Au4Ag5In, (100) film, about 7 Å thick (on the ordered crystal's own axes) | hybrid DFT (HSE06) | calculated E$_{gap}$: 0.0 eV
RhLaSi$_2$ (P2$_1$/m) | optB88-vdW | calculated E$_{gap}$: 0.0 eV; vs expt.: RhLaSi2 (oC16 (CeNiSi2 type), Cmcm): band gap = 0 eV (a metal, no gap)
TiSnO$_3$ (010) surface (P2$_1$/m), thickness t = 5.6 Å | PBEsol+U | calculated E$_{gap}$: 2.7 eV; vs expt.: bulk TiSnO3 (R-3): band gap = 1.82 eV (powder, diffuse reflectance)
ramsdellite-type titanium dioxide (100) surface, thickness t = 9.4 Å | DFT (r2SCAN) | calculated E$_{gap}$: 3.3 eV; vs expt.: bulk TiO2 (phase not stated): band gap = 3.0 eV (298 K)